Simulation summary

Crystal & Symmetry & System & measured & Functional & Remark & Result \\
\hline
NbOClBr2 & C2 & -0.8% uniaxial strain along [100] & - & r²SCAN+D3(BJ) & - & largest Nb–ligand distance in the first coordination shell 1.778 Å; strain averaged over the two transverse directions 0.065 % \\
CaCl$_{3}$ISr & No. 160 & - & - & DFT (r2SCAN) & - & static dielectric constant κ 7.3 \\
Ba$_{2}$SeSr$_{2}$Te$_{7}$Ti$_{2}$ & No. 1 & P = 4 GPa & - & DFT-PBEsol & - & volume 30.2 Å3/atom \\
lutetium silver oxide (Lu$_{2}$AgO$_{2}$) & No. 139 & - & - & DFT-PBEsol & - & volume 16.5 Å3/atom \\
yttrium hafnium niobium germanide (YHfNb$_{2}$Ge$_{2}$) & No. 99 & - & - & DFT-PBEsol & - & enthalpy of formation -0.65 eV/atom \\
rhombohedral BaO$_{3}$Ti & - & ε_[11$\bar{2}$0] = +1.5%, uniaxial & unstrained BaO3Ti (R3m): volume 12.83 Å³/atom (diffraction) & BEEF-vdW & - & volume 13.6 Å3/atom \\
lithium aluminum sulfide (LiAlS$_{2}$) & No. 156 & - & - & DFT-PBEsol & - & average electron effective mass 0.56 m_0 \\
GeO$_{4}$Ti & No. 65 & ε_[001] = -0.75%, uniaxial & - & DFT (r2SCAN) & without LO-TO splitting & highest-frequency Γ mode without LO–TO splitting 828 cm-1 \\